DFT results

- Bi2ScSbSe2Te4 (space group Pm): SevenNet-0+D3(BJ) (machine-learned potential) formation energy -0.50 eV/atom
- AgCu5Sn2 (space group Pmm2, No. 25): PBEsol formation energy 0.00 eV/atom
- W3SiGe5 (space group Fmm2, No. 42): MACE-MPA-0 (machine-learned potential) formation energy -0.01 eV/atom
- Si2WGeO8 (space group I-42m, No. 121): rev-vdW-DF2 formation energy -2.00 eV/atom
- Ru2Pt (space group Immm, No. 71): PBE formation energy 0.01 eV/atom
- KSrCO3F (space group P-6m2, No. 187): SevenNet-l3i5+D3(BJ) (machine-learned potential) formation energy -2.51 eV/atom
- α-Si3N4 (space group P31c): AM05 (remark: doubtful: it includes the strain energy of another functional's geometry) formation energy -1.26 eV/atom; vs observed: formation enthalpy = -828.7 kJ/mol (powder, 298.15 K, fluorine combustion calorimetry)
- ordered Ge1.5Sn0.5SiN4 (space group Pm, No. 6): MACE-MPA-0 (machine-learned potential) formation energy -0.35 eV/atom